Simulation summary

According to HSEsol, SnSi6C (space group P-42m) ((001) in-plane biaxial strain of +1.2%) has a volume of 18.5 Å³ per atom.
According to r²SCAN, HfZrTi2Ge2Si6 (space group C2) has a mass per unit volume of 6.017 g/cm3, a nearest-neighbor distance averaged over all atoms of 2.605 Å, an a of 8.792 Å, a cell parameter along the b axis of 8.561 Å, a c-axis length of 4.980 Å and an interaxial angle β in the conventional cell of 90.07 degrees.
At the GLLB-SC level, orthorhombic-II hafnium(IV) oxide (uniaxial strain ∥ [010]: -3%, transverse dimensions constant) shows a calculated electronic band gap of 5.63 eV. In the lab, unstrained HfO2 (phase not stated) shows a band gap of 5.9 eV.
According to HSE06, PbCu2O3 (space group P2/m) has a volume of 13.8 Å³ per atom.
According to rev-vdW-DF2, NbWRu6Si4 (space group I4/mmm) (at a pressure of 6 GPa) has a volume of 13.1 Å³ per atom.
At the SCAN+rVV10 level, CoIrF6 (space group R-3) (at a pressure of 3 GPa) shows a DOS near EF (about ±0.2 eV) of 0.300 states/eV per atom, a spin polarization near the Fermi level of -97.25 % and a largest local spin magnetic moment μ_spin of 2.818 Bohr magnetons.
According to SevenNet-l3i5 (machine-learned potential), MoNiAl2 (space group P4/mmm) (remark: doubtful: it relaxed to a cell whose proportions differ from the given one's by over 8%) has a second-order elastic constant C44 of 81.77 GPa, a ν_VRH of 0.361, a vL (polycrystal) of 5.972 km/s, a transverse elastic wave velocity in the polycrystal of 2.784 km/s and a Debye temperature ΘD from the average sound velocity of 388.9 K.
At the r²SCAN level, NbSi (space group Pnma) shows a mass per unit volume of 6.538 g/cm3, a nearest-neighbor distance averaged over all atoms of 2.509 Å, an a of 6.511 Å, a cell parameter along the b axis of 3.759 Å, a c-axis length of 5.022 Å and a minimum pair distance r_min around Nb sites of 2.607 Å.
At the PET-OMat-S (machine-learned potential) level, PbZn3S4 (space group P-43m) shows a volume of 23.8 Å³ per atom.
According to HSE06, TiWSi2C4 (space group P3m1) has a lowest optical phonon frequency at Γ (imaginary shown as negative) of 76.43 cm⁻¹.
At the LDA level, HfZrV10 (space group C2/m) ((001) in-plane biaxial strain of +1.6%) shows a DOS near EF (about ±0.4 eV) of 1.642 states/eV per atom.
At the GGA-PBEsol level, Ru2AlGa (space group P4/mmm) shows a DOS near EF (about ±0.2 eV) of 0.815 states/eV per atom, an average electron speed at the Fermi level of 4.772 10⁵ m/s, a G_Hill of 111.1 GPa, a modulus of elasticity (Hill average) of 286.2 GPa, a second-order elastic constant C11 of 388.3 GPa and a second-order elastic constant C12 of 119.7 GPa.
At the LDA level, Ag2CdSe4 (space group I41/a) shows a DOS near EF (about ±0.4 eV) of 0.376 states/eV per atom.
At the HSE06 level, MnTe (space group Cmc21) (+1.6% uniaxial strain along [100]) shows a volume of 32.6 Å³ per atom. When unstrained MnTe (P63/mmc) is measured, the volume is 24.89 Å³/atom (diffraction).
At the GGA-PBEsol level, NbMoCu6 (space group P4/mmm) (remark: without LO-TO splitting) shows a highest-frequency Γ mode without LO–TO splitting of 260 cm⁻¹.
At the r²SCAN level, Mn4Pt4BiSb3 (space group P-43m) shows a lowest optical phonon frequency at Γ (imaginary shown as negative) of 72.15 cm⁻¹.